DFT results

Formula & Space group & Case & Functional & Remark & Result & measured \\
\hline
Al1 As1 B2 N2 & Cm & - & PW91 & - & density of states within about 0.2 eV of the Fermi level 0.148 states/eV per atom & - \\
BaFe$_2$P$_2$ (barium iron phosphide) & I4/mmm & - & RPBE & - & energy of formation -0.8 eV/atom & - \\
AlN (aluminum nitride) & Fm$\bar{3}$m & ε$_{biax}$ = -3% in the (110) plane & r²SCAN & - & density 4.333 g/cm³; mean distance to the nearest neighbour 1.962 Å; shortest distance from N to its first shell of neighbours 1.962 Å; longest distance from N to its first shell of neighbours 2.002 Å; strain normal to the (110) plane 0.909 % & unstrained AlN (phase not stated): density 3.26 g/cm³ (298 K, hexagonal) \\
Cd1 Na2 O4 Si1 & C222$_1$ & - & DFT-LDA & - & calculated band gap 2.4 eV & - \\
Rh$_2$CoPtAl$_4$ intermetallic & Cmmm & - & MACE-MPA-0 (machine-learned potential) & - & lowest optical phonon at the zone centre (negative if imaginary) 92.58 cm⁻¹ & - \\
MnRu intermetallic & Amm2 & - & DFT-LDA & - & volume 12 Å³/atom & - \\
BaRbFe$_4$As$_4$ (barium rubidium iron arsenide) & Cmmm & spin-restricted & GGA-PBE & - & volume 20 Å³/atom & - \\
PbSe2O5 & P21/c & -0.5% uniaxial strain along [010] & GGA-PBEsol & - & volume 15 Å³/atom & unstrained PbSe2O5 (P21/c): volume 15.58 Å³/atom (295 K, diffraction) \\
RhNiAl$_2$ intermetallic & P4/mmm & under an applied pressure of 4.5 GPa & GGA-PBEsol & - & volume 12 Å³/atom & - \\
spinel Mg$_2$VO$_4$ & - & antiferromagnetic order between adjacent (001) planes & GGA-PBEsol & doubtful: the average over energy may be far from the value at the Fermi level itself, and can even change the other way & density of states within about 0.4 eV of the Fermi level 0.383 states/eV per atom & - \\
stage-1 LiC$_6$ & - & ε$_{biax}$ = +3% in the (0001) plane & GGA-PBEsol & - & lattice constant a 4.439 Å; lattice constant c 3.649 Å; density 2.107 g/cm³; mean distance to the nearest neighbour 1.601 Å; shortest distance from Li to its first shell of neighbours 2.350 Å; longest distance from Li to its first shell of neighbours 2.350 Å & unstrained LiC6 (P6/mmm): a = 4.305 Å (X-ray powder diffraction) \\
ordered In$_2$S$_{1.5}$Te$_{1.5}$ & Immm & under an applied pressure of 2 GPa & PET-OMat-S (machine-learned potential) & - & volume 25 Å³/atom & - \\
Ge2SbBiTe5 & P3m1 & - & rev-vdW-DF2 & - & calculated band gap 0.4 eV & - \\
Heusler Ru$_2$HfSn & - & - & GGA-PBEsol & - & density of states within about 0.2 eV of the Fermi level 0.114 states/eV per atom; shear modulus (Hill average) 117.8 GPa; Young's modulus (Hill average) 300.2 GPa; elastic constant C11 377.8 GPa; elastic constant C12 144.0 GPa; elastic constant C44 118.4 GPa & - \\
CoAu$_2$Cu intermetallic & C2/m & ε$_{biax}$ = -1% in the (100) plane & SevenNet-0 (machine-learned potential) & - & energy relative to the unstrained cell 2.147 meV/atom; mean in-plane stress, positive in tension -2.352 GPa & - \\
MnFeCoNi$_5$ intermetallic & Pmmm & - & SevenNet-0 (machine-learned potential) & without LO-TO splitting & top optical phonon 291 cm-1 & - \\